Calculated properties

| compound | space group | system | method | remark | maximum zone-center phonon frequency (no LO-TO splitting) [cm⁻¹] | experiment |
|---|---|---|---|---|---|---|
| Ag2Ba2SeTeF2 | #99 | (100) in-plane biaxial strain of +3% | PET-MAD-S 1.6 (machine-learned potential) | without LO-TO splitting | 246 | - |
| La2Au | P-3m1 | on the lattice of La2Ir | r²SCAN | without LO-TO splitting | 99 | - |
| Al3Fe4Si | #123 | - | HSE | doubtful: it relaxed to a cell whose proportions differ from the given one's by over 8%; without LO-TO splitting | 474 | - |
| Ga2TeS | #186 | (0001) in-plane biaxial strain of +0.8% | HSE06+D3 | without LO-TO splitting | 311 | - |
| SrBa2Br6 | #189 | - | vdW-DF3-opt1 | without LO-TO splitting | 148 | - |
| GaCdIr2 | #123 | - | MACE-MPA-0 (machine-learned potential) | doubtful: it relaxed to a cell whose proportions differ from the given one's by over 8%; without LO-TO splitting | 181 | - |
| ZnAgNi2 | #225 | at 16 GPa | WC | without LO-TO splitting | 291 | - |
| zinc-blende SiGe | #216 | - | DFT-LDA | without LO-TO splitting | 411 | Si0.5Ge0.5 (diamond-type random alloy, Fd-3m): highest zone-centre phonon 490 cm⁻¹ (film, 300 K, Raman scattering) |